As measured, InSe (R3m) has a formation enthalpy of -118 kJ/mol (at 298 K).
Q: What does r²SCAN+D4 give for γ-InSe (R3m) (remark: doubtful: it includes the strain energy of another functional's geometry)?
A: The ΔHf is -0.66 eV per atom.

Task: estimate the DFT-PBE result for InPb3Al8 intermetallic (P-3m1, trigonal).
Answer: ΔHf 0.24 eV per atom

Task: estimate the DFT-PBEsol result for GeSc2SeTe3 (Imm2).
Answer: ΔHf -0.89 eV per atom

Q: What does DFT-PBE give for LaGe2TaO8 (I-4m2, tetragonal) (remark: doubtful: it includes the strain energy of another functional's geometry)?
A: The ΔHf is -2.20 eV per atom.

Task: estimate the DFT-r2SCAN result for Hf2TaNbWC5 (Cm, monoclinic).
Answer: ΔHf -0.75 eV per atom

Q: What does DFT-r2SCAN give for Zr2Nb3Si2N3 (Cm, monoclinic) (remark: doubtful: it includes the strain energy of another functional's geometry)?
A: The ΔHf is -0.97 eV per atom.

Q: What does MACE-MPA-0 (machine-learned potential) give for InAl2P2As (P3m1, trigonal)?
A: The ΔHf is -0.44 eV per atom.

Task: estimate the PBE+D3(BJ) result for Cs4Si2As3P (Cm, monoclinic) (remark: doubtful: it includes the strain energy of another functional's geometry).
Answer: ΔHf -0.45 eV per atom

Q: What does DFT (LDA) give for WSSe (R3m)?
A: The ΔHf is -0.82 eV per atom.

Task: estimate the DFT (LDA) result for a sheet of TiSnSSe3 (Pm) (1 layer) (remark: doubtful: it includes the strain energy of another functional's geometry).
Answer: ΔHf -0.73 eV per atom

Task: estimate the DFT-PBEsol result for BaPbZr2O6 (barium lead zirconium oxide) (Pmm2, orthorhombic) (remark: doubtful: it includes the strain energy of another functional's geometry).
Answer: ΔHf -2.96 eV per atom

Q: What does PW91 give for WSTe (P-3m1, trigonal) (remark: doubtful: it includes the strain energy of another functional's geometry)?
A: The ΔHf is -0.39 eV per atom.

Q: What does MACE-MPA-0 (machine-learned potential) give for ZnBi2O6 (zinc bismuth oxide) (Pmn21, orthorhombic)?
A: The ΔHf is -1.00 eV per atom.

Experimentally, TiO2 (P42/mnm) has a formation enthalpy of -943.9 kJ/mol, or -3.261 eV/atom (298 K, CODATA review of thermochemical data).
Task: estimate the MACE-MPA-0+D3(BJ) (machine-learned potential) result for TiO2-II (Pbcn).
Answer: ΔHf -3.21 eV per atom

Q: What does PET-OMat-S (machine-learned potential) give for ScOs2 (P63/mmc)?
A: The ΔHf is -0.39 eV per atom.

Q: What does rSCAN give for Cs2Se3 (cesium selenide) (Cmc21, orthorhombic) (remark: doubtful: it includes the strain energy of another functional's geometry)?
A: The ΔHf is -0.95 eV per atom.

Task: estimate the DFT-PBE result for Mg3NiC4 (magnesium nickel carbide) (Immm, orthorhombic) (remark: doubtful: it includes the strain energy of another functional's geometry).
Answer: ΔHf 0.36 eV per atom

Task: estimate the DFT (LDA) result for a 2D form of ScAgP2S6 (P-31c, trigonal) (thickness 1 layer).
Answer: ΔHf -0.77 eV per atom

Q: What does DFT-PBEsol give for Sr3CaMg8 (P3m1)?
A: The ΔHf is -0.11 eV per atom.

When CuCl (F-43m) is measured, the formation enthalpy is -33 kcal/mol (298 K).
Task: estimate the DFT-PBE result for wurtzite CuCl (P63mc, hexagonal) (remark: doubtful: it includes the strain energy of another functional's geometry).
Answer: ΔHf -0.39 eV per atom

Task: estimate the TPSS result for FeSi-type RuGe (remark: doubtful: it includes the strain energy of another functional's geometry).
Answer: ΔHf -0.33 eV per atom

Q: What does DFT-PBEsol give for Hf3CN2 (P6322, hexagonal)?
A: The ΔHf is -1.58 eV per atom.

Q: What does DFT-PBE give for Ta3B2 (P4/mbm)?
A: The ΔHf is -0.67 eV per atom.

Task: estimate the SevenNet-0 (machine-learned potential) result for Cd2SiO4 (Imma, orthorhombic).
Answer: ΔHf -1.64 eV per atom